DFT-PBEsol predicts that the Be_Sn defect in tin disulfide (space group I4₁/amd) (substitution level 1/8) has a computed largest gap near EF of 0.632 eV and a computed energy gap between occupied and unoccupied states of 0.000 eV. Experimentally, SnS2 (P-3m1) has a band gap of 2.22 eV (single crystal, n-type, grown by chlorine vapor transport).

DFT-HSE06 predicts that Hg₂Cd₃MgTe₆ (space group P3m1) has a computed largest gap near EF of 0.847 eV and a computed energy gap between occupied and unoccupied states of 0.847 eV.

GW (G0W0@r2SCAN) predicts that Ag₂Cr₂SbS₆ (space group C2/m) has a computed largest gap near EF of 0.802 eV and a computed energy gap between occupied and unoccupied states of 0.802 eV.

r2SCAN+rVV10 predicts that the Ir_Hf defect in c-hafnium(IV) nitride (substitution level 1/12) has a computed largest gap near EF of 0.456 eV and a computed energy gap between occupied and unoccupied states of 0.067 eV. Experimentally, undoped Hf3N4 (cubic Th3P4 type, I-43d) has a band gap of 1.8 eV (nearly direct; spectroscopy combined with theory, soft X-ray spectroscopy).

DFT-HSE06 predicts that Ge substituting for Li in ferroelectric LiTaO3 (space group R3c) (1 in 8) has a computed largest gap near EF of 3.109 eV and a computed energy gap between occupied and unoccupied states of 0.000 eV. When undoped LiTaO3 (R3c) is measured, the band gap is 4.7 eV.

DD-RSH-CAM predicts that scheelite-type scandium vanadate (space group I4₁/a) has a computed largest gap near EF of 5.078 eV and a computed energy gap between occupied and unoccupied states of 5.078 eV. In the lab, ScVO4 (I41/amd) shows an optical gap of 3.49 eV (77 K, lowest band of the luminescence excitation spectrum).

DFT-r2SCAN predicts that the O_N defect (site 2 of 7) in AlSc₅YN₇ (space group Cm) (substitution level 1/14) has a computed largest gap near EF of 0.711 eV and a computed energy gap between occupied and unoccupied states of 0.000 eV.

DFT-HSE06 gives a neutral Si-on-Cu antisite in Cu2HgSiSe4 (space group I-42m) (32-atom cell) a computed largest gap near EF of 0.744 eV and a computed energy gap between occupied and unoccupied states of 0.000 eV.

SCAN+rVV10 predicts that Ag2SbAlTe4 (space group I-4) has a computed largest gap near EF of 0.794 eV and a computed energy gap between occupied and unoccupied states of 0.794 eV.

DFT-HSE06 gives InSc₅N₆ (space group Pmmm) a computed largest gap near EF of 1.493 eV and a computed energy gap between occupied and unoccupied states of 1.493 eV.

DFT-PBEsol gives the Zn_Sn defect in strontium orthostannate (space group P4₂/ncm) (substitution level 1/4) (remark: doubtful: the moment doesn't fit the electron count, so bands are partly filled on this k-mesh) a computed largest gap near EF of 2.561 eV and a computed energy gap between occupied and unoccupied states of 0.000 eV. When undoped Sr2SnO4 (Cmce) is measured, the optical gap is 4.6 eV (roughly, at an unstated temperature, by optical absorption).

B3LYP gives NbTlNa₂O₄ (space group I4̄2m) a computed largest gap near EF of 5.009 eV and a computed energy gap between occupied and unoccupied states of 5.009 eV.

DFT-r2SCAN predicts that the Zn_Mo defect in wolframite-type magnesium molybdate (substitution level 1/4) has a computed largest gap near EF of 1.302 eV and a computed energy gap between occupied and unoccupied states of 0.748 eV. When MgMoO4 (C2/m) is measured, the optical gap is 4.97 eV (the energy at which the edge's Urbach tails converge, from 100 to 500 K, by optical absorption, on a single crystal).

optPBE-vdW gives ZnSnPb₄Te₆ (space group P1) a computed largest gap near EF of 0.272 eV and a computed energy gap between occupied and unoccupied states of 0.272 eV.

RS-DDH predicts that HfCaGeO₅ (space group C2/c) has a computed largest gap near EF of 6.645 eV and a computed energy gap between occupied and unoccupied states of 6.645 eV.

HSE06+D3(BJ) gives In₃Si₃PTe₈ (space group P1) (small pair separation) a computed largest gap near EF of 0.822 eV and a computed energy gap between occupied and unoccupied states of 0.000 eV.